Calculated properties

HSE run on zinc-blende beryllium monosulfide, (110) in-plane biaxial strain of +2%, no out-of-plane cell relaxation finished: calculated band gap = 4.04 eV [experiment: unstrained BeS (F-43m): band gap = 5.5 eV]
LAK run on BiInTe₂ in R3m finished: calculated band gap = 0.35 eV
GW (G₀W₀@r2SCAN) run on Ca5MgSSe5 in Cm finished: calculated band gap = 4.10 eV
PBEsol+SOC run on Hf₂CS MAX phase in P6₃/mmc finished: calculated band gap = 0.00 eV
HSE run on VSi2 in Cmcm, on the lattice of TiSi2 finished: calculated band gap = 0.00 eV [experiment: unstrained VSi2 (P6222): band gap = 0 eV (a metal, no gap)]
MS2 run on strontium aluminosilicate (SrAl₂Si₂O₈) in P-3 finished: calculated band gap = 5.34 eV
HSE run on Mn₂V₃TaTi₄ in Amm2 finished: calculated band gap = 0.00 eV
r2SCAN+SOC run on M'-LuTaO4 in P2/c, -2.4% biaxial strain in the (100) plane finished: calculated band gap = 4.44 eV
r2SCAN-L run on elemental manganese (Mn) in R-3m, pressurized to 5 GPa finished: calculated band gap = 0.00 eV [experiment: Mn (P4132) at ambient pressure: band gap = 0 eV (a metal, no gap)]
HSE run on 4H-zinc(II) sulfide, +1.6% [0001] uniaxial strain, lateral dimensions fixed finished: calculated band gap = 3.32 eV [experiment: unstrained ZnS (4H, P63mc): band gap = 3.85 eV]
ωB97X run on TaScSr₂O₆ in P4/mmm, using the Ba₂ScTaO₆ cell parameters finished: calculated band gap = 9.63 eV
SG4 run on PtNb in Pmma, [010], [001] shear strain component = +5.4% finished: calculated band gap = 0.00 eV [experiment: unstrained PtNb (phase not stated): band gap = 0 eV (a metal, no gap)]